{"formula": "CdZnS2", "sg": "Cm", "xc": "DFT (PBEsol)", "minimum first-shell distance around Zn [Å]": 2.308, "longest center-to-vertex distance in the Zn coordination polyhedron [Å]": 2.367}
{"formula": "ReMoO6", "sg": "P4212", "xc": "DFT (PBEsol)", "remark": "doubtful: it includes the strain energy of another functional's geometry", "heat of formation [eV atom⁻¹]": -1.81}
{"formula": "SnGe3", "sg": "P-4m2", "xc": "DFT (PBEsol)", "mean atomic volume [A^3/atom]": 25.7}
{"formula": "Cd2SnGeO6", "sg": "R3", "case": "+1% biaxial strain in the (0001) plane, other dimensions held", "xc": "PET-MAD-S 1.6 (machine-learned potential)", "strain energy per atom [meV per atom]": 3.533, "average of the two in-plane principal stresses (tension taken as positive) [GPa]": 4.848}
{"formula": "In4Te2SeS", "sg": "Cm", "case": "-2.25% biaxial strain in the (100) plane", "xc": "DFT (PBE)", "calculated energy band gap [eV]": 0.41}
{"formula": "SrSnO3", "sg": "R-3", "xc": "MS2", "remark": "doubtful", "direction-averaged hole mass mh (harmonic mean) [m_0]": 2.194}
{"formula": "MoSSe", "sg": "P63mc", "case": "+1.6% biaxial strain in the (0001) plane", "xc": "MACE-MPA-0+D3(BJ) (machine-learned potential)", "strain energy per atom [meV per atom]": 8.139, "average of the two in-plane principal stresses (tension taken as positive) [GPa]": 4.167}
{"formula": "SnGeSb4Te8", "case": "two-dimensional structure", "xc": "DFT (LDA)", "direction-averaged hole mass mh (harmonic mean) [m_0]": 0.345}
{"formula": "PbZnS2", "sg": "R-3m", "xc": "DFT (r2SCAN)", "calculated energy band gap [eV]": 0.28}
{"formula": "MgHgS2", "sg": "P-4m2", "xc": "PET-MAD-S 1.6+D3(BJ) (machine-learned potential)", "lowest optical-branch frequency at the BZ center (negative for an imaginary mode) [cm⁻¹]": 52.12}
{"formula": "trirutile CoTa2O6", "xc": "PBE+U", "net magnetic moment μ [μ_B/atom]": 0.33}
{"formula": "PtPd2NiSi4", "sg": "Pm", "case": "+2% uniaxial strain along [010]", "xc": "DFT (PBE)", "calculated energy band gap [eV]": 0.00}
{"formula": "MgGeO2", "sg": "P4/nmm", "xc": "DFT (PBE)", "remark": "doubtful", "direction-averaged hole mass mh (harmonic mean) [m_0]": 1.346}
{"formula": "MnSe", "sg": "I-4m2", "case": "+2% biaxial strain in the (110) plane", "xc": "DFT (LDA)", "mean atomic volume [A^3/atom]": 21.7, "experimental value": "unstrained MnSe (P63mc): volume 24.70 Å³/atom (diffraction)"}
{"formula": "PtMo3Te8", "sg": "Pmm2", "xc": "optB86b-vdW", "remark": "doubtful: it includes the strain energy of another functional's geometry", "heat of formation [eV atom⁻¹]": -0.14}
{"formula": "LaRuSi", "sg": "P4/nmm", "xc": "SevenNet-0 (machine-learned potential)", "mean atomic volume [A^3/atom]": 21.4, "experimental value": "volume 20.92 Å³/atom (diffraction)"}
{"formula": "ZrTiCu2", "sg": "Amm2", "case": "+1.6% biaxial strain in the (100) plane, other dimensions held", "xc": "DFT (PBEsol)", "avg. NN distance rNN [Å]": 2.584, "minimum first-shell distance around Zr [Å]": 2.718, "longest center-to-vertex distance in the Zr coordination polyhedron [Å]": 3.202}
{"formula": "LiMgPdAu", "sg": "F-43m", "xc": "LDA (VWN)", "calculated energy band gap [eV]": 0.00}
{"formula": "GaAlSb2", "sg": "P-4m2", "case": "at 1 GPa", "xc": "PET-OMAD-S (machine-learned potential)", "mean atomic volume [A^3/atom]": 28.3}
{"formula": "Cs3Bi", "sg": "P63/mmc", "xc": "PET-OMat-S (machine-learned potential)", "mean atomic volume [A^3/atom]": 59.1}
{"formula": "tetragonal BaSnF4", "case": "+1% uniaxial strain along [110]", "xc": "PET-OMat-S+D3(BJ) (machine-learned potential)", "mean atomic volume [A^3/atom]": 17.5}
{"formula": "LaGa2", "sg": "P6/mmm", "case": "-1.5% biaxial strain in the (0001) plane", "xc": "DFT (PBEsol)", "lowest optical-branch frequency at the BZ center (negative for an imaginary mode) [cm⁻¹]": 49.98}
{"formula": "Mg7PbSe6Te2", "sg": "Amm2", "xc": "DFT (r2SCAN)", "remark": "doubtful: it includes the strain energy of another functional's geometry", "heat of formation [eV atom⁻¹]": -1.22}
{"formula": "hcp Zr", "xc": "DFT (LDA)", "mean atomic volume [A^3/atom]": 21.9, "experimental value": "volume 23.28 Å³/atom (diffraction)"}